Simulation summary

* Sc₄Ba₃O₉ [No. 166], site: Ba2: an estimate of Ce³⁺'s light (PBEsol ΔSCF and a learned potential's force constants) estimated ΔE_Stokes(Ce³⁺) 0.45 eV, estimated FWHM of each of the two Ce³⁺ emission bands at 300 K 274 meV
* Ga₇ScBi₂₄O₄₈ [No. 8]: r2SCANh magnetic moment per atom 0.00 μB per atom
* ZnH6C5O4 [P2/c]: r2SCAN+rVV10 crystal density 2.22 g/cc, energy relative to the most stable decomposition products 105 meV per atom, E_coh per atom 4.81 eV/atom
* Ga₁₂NiPr₂ [No. 125]: r²SCAN mean atomic volume 18.6 Å³/atom
* TiCdTeO₆ [No. 149]: HSE06 theoretical direct gap E_g^dir 4.37 eV, bandgap calculated with spin–orbit coupling (SOC) 3.88 eV, crystal density 5.73 g/cc, energy relative to the most stable decomposition products -11 meV per atom
* Al₃Co₅ [No. 65], (221) surface plane: PBEsol E_surf 2.35 J/m^2
* Eu₄SrO₅ [No. 87]: r²SCAN magnetic moment per atom 2.80 μB per atom
* AlCd₂AgTe₄ [No. 121], (001) surface plane, slab: large: the study of adsorption in HSE06+D4 (starting from r2SCAN+rVV10's structures) ΔE_ads(CO) at the HSE06-D4 level -0.21 eV
* AgCd2InS4 [Pmn21]: r2SCAN+rVV10 crystal density 4.85 g/cc, energy relative to the most stable decomposition products 4 meV per atom, E_coh per atom 3.25 eV/atom
* SnHgAg₂TeSe₃ [No. 1]: r2SCAN+rVV10 modulus of elasticity in shear 11 GPa, Young's modulus E 30 GPa
* V₃AsN [No. 63], (130) surface plane: PET-MAD adsorption energy of intact NH₃ from a machine-learned potential, with geometries optimized by the same potential -1.06 eV
* Ir₄La₈Sr [No. 87]: r²SCAN ΔE_f -0.63 eV/atom